Simulation summary

At the GGA-PBEsol level, KIrSe2 (R-3m, #166) shows an elastic constant C13 of 36.55 GPa, an elastic constant C33 of 65.60 GPa, an elastic constant C44 of 29.40 GPa, a Poisson's ratio ν_H in the Hill approximation of 0.266, a v_L (polycrystal) of 3.852 km/s and an aggregate shear-wave velocity V_S of 2.176 km/s. According to HSE, SrCr2O5 (P21/m, #11) has a maximum site-projected spin moment of 1.661 μ_B. At the DFT-LDA level, ScPt2Co (P4/mmm, #123) shows a density of states within about 0.2 eV of the Fermi energy of 1.002 states/eV per atom, an average Fermi velocity of 2.674 10⁵ m/s, a spin polarisation near the Fermi level of -53.63 % and a maximum site-projected spin moment of 1.345 μ_B. At the r²SCAN level, D019 MoCo3 (P63/mmc, #194) (-3% uniaxial strain along [1-100], other dimensions held) shows a net magnetization of 0.36 μB/atom. At the BEEF-vdW level, SnPbGe2 (Pmn21) (remark: doubtful: it includes the strain energy of another functional's geometry) shows an energy relative to the ordered Pmc21 structure of 1.083 meV atom⁻¹. At the r²SCAN level, Hf8Ru3Zn (P4/mmm, #123) shows an elastic constant C33 of 204.2 GPa, an elastic constant C44 of 84.41 GPa, a Poisson's ratio ν_H in the Hill approximation of 0.276, a v_L (polycrystal) of 4.314 km/s, an aggregate shear-wave velocity V_S of 2.398 km/s and a θ_D^el of 299.4 K. Measurements on unstrained AgCd2GaS4 (Pmn21) find a band gap of 2.28 eV (single crystal, 297 K, optical absorption edge). According to HSE, wurtz-stannite AgCd2GaS4 (-3.6% uniaxial strain along [001], other dimensions held) has a computed bandgap of 2.41 eV. At the r²SCAN level, AlVNb2O8 (Cm) (spins ferromagnetic) shows an average volume per atom of 12.3 Å3/atom. According to DFT-LDA, ZnIn4P4Se (R3m, #160) (+0.8% biaxial strain in the (0001) plane) has a CBM effective mass of 0.04 m_e. According to r²SCAN, WNi4Pd2Zn (P-4m2, #115) has an average volume per atom of 12.5 Å3/atom. According to PET-OMat-S (machine-learned potential), RhIn2 (Pnma) (remark: doubtful: it relaxed to a cell whose proportions differ from the given one's by over 8%) has a bulk modulus B of 83 GPa. At the HSE level, K2OsO2F4 (C2/m) (remark: doubtful: two programs disagree under PBEsol) shows an average nearest-neighbor distance of 2.092 Å, a lattice parameter along the a axis of 9.856 Å, a cell parameter along the b axis of 6.018 Å, a c lattice constant of 4.730 Å and a mean bond length between the Os site and its 2 nearest neighbours of 1.730 Å. When unstrained BaTiSe3 (P31c) is measured, the band gap is 0.2 eV (lowest absorption edge in polarised infrared transmission). At the GW (G₀W₀@PBEsol) level, BaTiSe3 (P3m1, #156) (+4.5% shear strain between [0001] and [11-20]) shows a computed bandgap of 1.13 eV. According to MACE-MPA-0+D3(BJ) (machine-learned potential), BiAgSeTe (R-3m, #166) (remark: without LO-TO splitting) has a maximum zone-center phonon frequency (no LO-TO splitting) of 164 cm^-1. According to r²SCAN0, Na2LaYSe4 (P2/m, #10) has a computed smallest direct gap of 3.753 eV. At the r²SCAN+rVV10 level, LuGeTe4 (Cmc21, #36) (at 1.5 GPa) shows a density of states within about 0.4 eV of the Fermi energy of 0.378 states/eV per atom. At the HSE level, Ca4Cu8GaGeAs6 (I-42m, #121) (remark: doubtful) shows a density of states within about 0.4 eV of the Fermi energy of 0.247 states/eV per atom. At the SCAN level, rock-salt CdTe (Fm-3m) (-0.75% biaxial strain in the (110) plane) shows a density of states within about 0.2 eV of the Fermi energy of 0.433 states/eV per atom, an average Fermi velocity of 5.455 10⁵ m/s, a strain-induced change in total energy of 1.153 meV atom⁻¹ and a mean in-plane normal stress in the tension-positive convention of -0.653 GPa. According to PBE0, ordered Zn0.75Hg0.25Se (Pmm2, #25) (Pm order) (remark: doubtful: it includes the strain energy of another functional's geometry) has an energy relative to the ordered Pmm2 structure of 0.034 meV atom⁻¹. According to GGA-PBEsol, SrLiSb (P63/mmc) (remark: doubtful) has a static dielectric constant κ of 26.9. At the vdW-DF3-opt1 level, Ag3CuSe2 (R32, #155) shows a density of states within about 0.2 eV of the Fermi energy of 0.062 states/eV per atom. At the MACE-MPA-0 (machine-learned potential) level, BaSrHg2P2 (P-3m1, #164) shows an elastic constant C44 of 22.44 GPa, a Poisson's ratio ν_H in the Hill approximation of 0.360, a v_L (polycrystal) of 2.878 km/s, an aggregate shear-wave velocity V_S of 1.347 km/s and a θ_D^el of 148.0 K. According to GGA-PBEsol, Ni12Ag3Sn (P4/mmm, #123) has a density of states within about 0.4 eV of the Fermi energy of 1.391 states/eV per atom, a spin polarisation near the Fermi level of -39.98 % and a maximum site-projected spin moment of 0.541 μ_B. According to GGA-PBEsol, RuPtRhAl (F-43m) (on the lattice of RuPtNiAl) has an average nearest-neighbor distance of 2.587 Å and a mean bond length between the Rh site and its 8 nearest neighbours of 2.587 Å.